At the HSE level, Cd2Hg2ZnTe5 [I-4m2] shows a computed Eg (direct) of 0.813 eV.
According to BLYP, the lanthanum iron zinc carbide La2FeZnC [P4/mmm] has a D(E) averaged from about 0.4 eV below to about 0.4 eV above EF of 0.721 states/eV per atom.
At the HSE03 level, the (100) face of cesium vanadium fluoride Cs2VF4 [I4/mmm] (thickness t = 4.2 Å) (remark: not the ground state) shows a computed band gap of 1.68 eV.
According to r²SCAN, intermetallic CsKCdSn [Amm2] has a computed widest band gap in the vicinity of the Fermi level of 0.293 eV and a computed gap between the highest occupied and lowest unoccupied levels of 0.293 eV.
According to r2SCAN+D3(BJ), intermetallic NbSn (001) [Cmcm] (thickness t = 17.7 Å) has an E_surf of 2.24 J/m².
At the revTPSS level, hexagonal trisodium phosphide (10-10) (thickness t = 17.1 Å) shows a work function Φ of 2.96 eV.
According to HSE, ordered Mg0.2Cd0.8O (100) [I-4] (thickness t = 7.8 Å) has an electron affinity of 5.03 eV.
At the HSE level, the lanthanum molybdenum nitride LaMoN2 [P4/mmm] shows a computed band gap of 0.00 eV.
At the mTASK level, intermetallic TiV2Ru (110) [F-43m] (thickness t = 4.2 Å) shows a D(E) averaged from about 0.2 eV below to about 0.2 eV above EF of 1.080 states/eV per atom.
At the BEEF-vdW level, neutral antisite ruthenium on the lanthanum sublattice in intermetallic LaYRu2Zn [Imm2] (30-atom cell, chemical potentials of the pure elements) (remark: doubtful: it includes the strain energy of another functional's geometry) shows a defect formation energy of 2.62 eV.
Experimentally, ScFe4Al8 (I4/mmm) has an ordered moment of 1.23 μB (single crystal, for Fe, 8 K, single-crystal neutron diffraction). According to GAM, ScFe4Al8 [I4/mmm] has a D(E) averaged from about 0.4 eV below to about 0.4 eV above EF of 0.565 states/eV per atom, a spin polarization around the Fermi energy of -36.08 % and a largest atomic spin magnetic moment of 1.910 Bohr magnetons.
According to HISS+SOC, AlBiO4 [Cmmm] has a computed band gap of 2.41 eV.
According to r²SCAN, Zn substituting for Cu in TaIrCu4 [F-43m] (1 in 16) has a D(E) averaged from about 0.4 eV below to about 0.4 eV above EF of 0.341 states/eV per atom.
At the GGA-PBEsol level, gold on the copper site in copper(II) aluminate [I4_1/amd] (1 out of 4) shows a D(E) averaged from about 0.4 eV below to about 0.4 eV above EF of 0.506 states/eV per atom, a spin polarization around the Fermi energy of -51.61 %, a M_tot per cell of 3.823 Bohr magnetons and a largest atomic spin magnetic moment of 0.645 Bohr magnetons.
According to GGA-PBEsol, carbon on the phosphorus site in chromium palladium phosphide CrPd5P [P4/mmm] (1 out of 4) has a length of lattice vector a of 3.842 angstrom, a c-axis lattice parameter of 6.712 angstrom, an avg. dopant–NN distance (8 neighbors) of 2.312 angstrom and a relative variation of the volume per atom of -2.084 %.
At the GGA-PBEsol level, intermetallic Pd3PtCu2Al2 [Fmm2] shows an atomic volume of 13.5 Å³/atom.
At the HSE level, a neutral indium-site vacancy (site 1 of 3) in In3GaP2Sb2 [Pm] (periodic cell with 32 atoms) shows a D(E) averaged from about 0.4 eV below to about 0.4 eV above EF of 0.139 states/eV per atom.
At the HSE level, a (110) film of intermetallic Pd8In (approx. thickness: 12 Å, orientation: {100} (parent cubic basis), substitution: Pt for outermost Pd) shows a computed band gap of 0.00 eV.
According to HSE, Ti2Si3C5 [I-4m2] has a computed widest band gap in the vicinity of the Fermi level of 1.076 eV and a computed gap between the highest occupied and lowest unoccupied levels of 1.076 eV.
At the r²SCAN level, Pt3PdNi4 [P4mm] shows a D(E) averaged from about 0.4 eV below to about 0.4 eV above EF of 1.057 states/eV per atom, a spin polarization around the Fermi energy of -56.87 % and a largest atomic spin magnetic moment of 0.944 Bohr magnetons.
At the PBEsol+D3(BJ) level, tellurium on the antimony site in In5NAs3Sb [R3m] (1 out of 4) (remark: doubtful: it includes the strain energy of another functional's geometry) shows a substitution energy E_sub of -0.40 eV.
According to GGA-PBEsol, a neutral N vacancy (site 1 of 7) in Zr4Mo4CN7 [Pm] (32-atom cell) has a D(E) averaged from about 0.4 eV below to about 0.4 eV above EF of 0.422 states/eV per atom.
At the GGA-PBEsol level, Fe substituting for Zn (site 3 of 3) in Zn5S2Se3 [Cm] (1 in 15) shows a M_tot per cell of 4 Bohr magnetons and a largest atomic spin magnetic moment of 3.139 Bohr magnetons.
According to LDA, a (001) film of La3RhSe2 (about 9 Å thick (on the ordered crystal's own axes)) has a computed band gap of 0.00 eV.
According to BEEF-vdW, the (001) face of rhodium indium selenide Rh4InSe8 [F-43m] (thickness t = 15.8 Å) (remark: doubtful: it includes the strain energy of another functional's geometry) has an E_surf of 0.33 J/m².
According to PET-OMat-S (machine-learned potential), intermetallic Ta2VRu5 (100) [Pbam] (thickness t = 8.0 Å) has an E_surf of 2.83 J/m².
According to LDA, intermetallic Ti4Cu3 [P6/mmm] has a D(E) averaged from about 0.4 eV below to about 0.4 eV above EF of 1.215 states/eV per atom.
According to vdW-DF3-opt2, intermetallic TiRhCu (110) [I4mm] (thickness t = 6.7 Å) has a D(E) averaged from about 0.2 eV below to about 0.2 eV above EF of 0.851 states/eV per atom.
At the r²SCAN level, AgAlSnSe4 [Imma] (remark: doubtful: the gap is so narrow that the bands may be inverted) shows a directional harmonic mean hole mass ⟨1/mh*⟩⁻¹ of 0.544 mₑ.
According to SevenNet-0 (machine-learned potential), a neutral tellurium-site vacancy (next to 1 V and 2 Zr) in a sheet of zirconium vanadium telluride ZrVTe4 (36-atom cell, chemical potentials of the pure elements) has a defect formation energy of 1.15 eV.
At the HSE12s level, arsenic on the silicon site (5-fold site) in calcium zinc silicide CaZn4Si3 [P4/mmm] (8.33% As substitution) shows a D(E) averaged from about 0.4 eV below to about 0.4 eV above EF of 0.143 states/eV per atom.
At the GGA-PBEsol level, intermetallic Sc4Pd2NiZn [R-3m] shows a D(E) averaged from about 0.4 eV below to about 0.4 eV above EF of 0.742 states/eV per atom.